First-principles data

Ti4IrCu (110) surface [P4/mmm], 6.4 Å thin film by r2SCAN → computed band gap 0.00 eV
BiSbSe3 [Cm] by HSE06+D3 → computed band gap 0.78 eV
ZrTaSi [P-62m] by HSE06 → computed band gap 0.00 eV
CdVO3 (100) surface [Pnma], 7.1 Å thin film by r²SCAN+D3(BJ) → computed band gap 0.40 eV
Zr4TiIn3 (100) surface [I4/mmm], 10.8 Å thin film by HSE03 → computed band gap 0.00 eV
InGaSe3 [Cc], (010) surface, 17.9 Å film by HISS → computed band gap 2.33 eV
TaNb3Ru6 [Amm2] by r2SCAN → computed band gap 0.00 eV
Cs2NiH4 (100) surface [I4/mmm], 6.1 Å thin film by MS0 → computed band gap 1.66 eV
VFeGa [I4mm], (110) surface, 14.1 Å film by HSE06 → computed band gap 0.00 eV
MgCu2SiS2Se2 (110) surface [Fmm2], 11.0 Å thin film by BEEF-vdW → computed band gap 1.13 eV
TaWSi4 [P4/mmm] by PBEsol → computed band gap 0.00 eV
AlInB4N2Sb4 [Cm] by PBEsol → computed band gap 0.00 eV
Ge3Si4C3 [Cm] by r2SCAN → computed band gap 0.00 eV
chalcopyrite AgAlS2 by HSE06 → computed band gap 3.18 eV [observed: band gap 3.19 eV (single crystal, 300 K, thermoreflectance)]
damiaoite (PtIn2) by HSE12 → computed band gap 0.00 eV
Fe5Ag4Ni [Pmmm] by PBEsol → computed band gap 0.00 eV
IrRh2 [I41/amd] by HSE06 → computed band gap 0.00 eV
CoNi2Al2, thin (001)-oriented layer, thickness: approx. 7 Å, indexing: ordered cell, substitution: Pt for outermost Ni by PBEsol+DMFT → computed band gap 0.00 eV
Ru4Pt (10-10) surface [P63/mmc], 9.4 Å thin film by rMS-RPBEl → computed band gap 0.00 eV
LaPtInGa2 [P4/nmm] by HISS+SOC → computed band gap 0.00 eV
Sr3TaNbO8 [R3m] by evGW0@r²SCAN → computed band gap 6.06 eV
GeSi3 (001) surface [Pmmn], 10.9 Å layer with hydrogen surface passivation by HSE06 → computed band gap 1.77 eV
B27-TiB by MVS → computed band gap 0.00 eV [observed: band gap 0 eV (a metal, no gap)]
Mg5Se4Te [I-4m2], (100) surface, 6.4 Å film by HSE12s → computed band gap 2.85 eV
α-quartz GeO2 (10-11) surface, 10.3 Å thin film by HSE06 → computed band gap 2.42 eV [observed: bulk GeO2 (hexagonal, quartz type, P3121): band gap 6.6 eV]
GaSiO3 (10-11) surface [P-31m], 10.1 Å thin film by HSEsol → computed band gap 4.71 eV
AcLaS4 (010) surface [Cm], 10.3 Å thin film by v2-sregTM → computed band gap 2.08 eV
In3Ga2PSb4 (11-20) surface [R3m], 8.8 Å thin film by HSE06 → computed band gap 1.31 eV
ZnSe (001) surface [Pmmn], 8.0 Å thin film by LDA → computed band gap 0.00 eV [observed: bulk ZnSe (phase not stated): band gap 2.7 eV (300 K, direct; zincblende and wurtzite not distinguished)]
Sc4RhNi2 [R-3m], (0001) surface, 21.6 Å film by HSE06 → computed band gap 0.00 eV
Sc2PtPd, thin (110)-oriented layer, ≈9 Å thick, Pd → Li substitution at the outermost Pd sites by HSE06 → computed band gap 0.00 eV
AgAl5Se8 [P-42m] by evGW0@r²SCAN → computed band gap 2.70 eV